Mg2Sc2Ni (Fmmm) by r²SCAN+rVV10 => density of states within about 0.4 eV of the Fermi energy 0.594 states/eV per atom
CuGaSeTe (Cc) by r²SCAN => calculated E$_{g}$ 0.6 eV [measured: CuGaSeTe (I-42d): band gap = 1.4 eV (film, optical transmittance and reflectance)]
rhombohedral divanadium trisulfide (V$_{2}$S$_{3}$) (R$\bar{3}$c, rhombohedral), at 4 GPa by r²SCAN+rVV10 => density of states within about 0.2 eV of the Fermi energy 0.505 states/eV per atom
tetragonal Nb$_{2}$Pd (P4/nmm, tetragonal) by r²SCAN => formation energy from the elements -0.2 eV atom⁻¹